First-principles data

formula & space group & method & calculated band-gap energy [eV] & experiment \\
\hline
Ca$_2$Pb$_2$ZrTi$_3$O$_{12}$ & P4, No. 75 & G0W0 with spin-orbit coupling & 3.58 & - \\
Bi$_2$Cd$_2$O$_7$ & Fd$\bar{3}$m, No. 227 & hybrid DFT (HSE06) & 0.38 & - \\
NH$_4$NaLi$_2$Lu$_3$Be$_2$F$_{17}$ & R3, No. 146 & hybrid DFT (HSE06) & 9.07 & - \\
Sr$_3$Cu$_2$Sc$_2$O$_5$S$_2$ & I4/mmm, No. 139 & hybrid DFT (HSE06) & 3.11 & band gap 3.11 eV (powder, diffuse reflectance) \\
Be$_2$HfF$_8$ & I4$_1$/acd, No. 142 & hybrid DFT (HSE06) & 9.16 & - \\
Zr$_3$BeB$_5$ & Amm2, No. 38 & DFT (r2SCAN) & 0.00 & - \\
Ca$_2$HfGeO$_6$ & Cmc2$_1$, No. 36 & hybrid DFT (HSE06) & 5.35 & - \\
NiTa$_2$N$_3$ & P6$_3$/mcm, No. 193 & DFT (r2SCAN) & 0.00 & - \\